Calculated properties

| Compound | Space group | Case | Theory | Calculated band gap [eV] | measured |
|---|---|---|---|---|---|
| Ga3Al2N5 | I-4m2 | - | DD-r²SCANH | 4.47 | Al0.4Ga0.6N (alloy, wurtzite, P63mc): band gap 4.22 eV (film, 295 K, optical transmission) |
| In2Al3N5 | R3m | +2% biaxial strain in the (0001) plane, other dimensions held | DD-RSH-CAM | 2.44 | - |
| ordered Sn0.25Si0.75 | No. 10 | in the unit cell of GeSi3 | SCAN | 0.00 | - |
| Rb2CaZnF6 | Fm-3m | - | hybrid DFT (HSE06) | 7.92 | - |
| SnAuSb2 | No. 65 | under 2 GPa pressure | DFT (PBEsol) | 0.00 | - |
| ZnGaHf | No. 74 | - | hybrid DFT (HSE06) | 0.00 | - |
| Al3NPAs | No. 44 | - | hybrid DFT (HSE06) | 1.21 | - |
| ordered Hf0.5Zr0.5Pd2 | No. 216 | - | HSEsol | 0.00 | - |
| TiPdPtAu | I-4m2 | - | DFT (PBEsol) | 0.00 | - |
| ZnSrSi2N4 | No. 82 | in the unit cell of CaZnSi2N4 | HSE12s | 3.80 | - |
| GaIn2As2Sb | No. 156 | uniaxial [0001] strain of -1.6% | HSE12 | 0.00 | - |
| Y2S2Te | No. 164 | - | r²SCAN-L | 1.83 | - |